Simulation summary

At the PET-MAD-S 1.6 (machine-learned potential) level, the barium zinc germanide Ba₃Zn₂Ge₂ (space group Immm) (remark: without LO-TO splitting) shows a highest optical phonon frequency at Γ of 172 1/cm.
According to r2SCAN+D3(BJ), beta-InSe (space group P63/mmc) (+2% uniaxial strain along [0001], other dimensions held) (remark: without LO-TO splitting) has a highest optical phonon frequency at Γ of 228 1/cm. Experimentally, unstrained InSe (P63/mmc) has a highest zone-centre phonon of 227 cm⁻¹ (micro-Raman at room temperature).